Calculated properties

formula, space group, case, method, calculated energy gap [eV], expt.
barium magnesium telluride (Ba4MgTe5), "I4/mmm, tetragonal", -, rSCAN, 1.57, -
TaCo2Al, Fm-3m, -0.75% uniaxial strain along [110], HSE06, 0.00, -
TeO3, R-3c, -2% biaxial strain in the (0001) plane, SOGGA11-X, 5.26, unstrained TeO3 (R-3c): band gap 3.1 eV (reanalysis of a published diffuse reflectance spectrum)
cesium indium bromide (CsInBr3), "Imm2, orthorhombic", -, DD-RSH-CAM, 5.28, -
Pd4Al3, Immm, -, LDA, 0.00, -
CuAlSe2 (copper aluminum selenide), "P-4m2, tetragonal", on the lattice of CuAlS2, PBEsol, 1.28, unstrained CuAlSe2 (I-42d): band gap 2.65 eV
calcium indium tin oxide (CaIn2SnO6), "R3, rhombohedral", at 9 GPa, HISS, 4.84, -
C5N4, "R3c, rhombohedral", at 0.5 GPa, HSE06+D3, 7.51, -
CoPd8 intermetallic, "I4/mmm, tetragonal", -, HSE06, 0.00, -
V6Mo3W intermetallic, "Amm2, orthorhombic", -, HSEsol, 0.00, -
aluminum gallium phosphide (Al2GaP3), "R3, rhombohedral", -, PBEsol, 1.56, -
YGa2Ge2, P-3m1, on the lattice of YAl2Ge2, r2SCAN, 0.00, -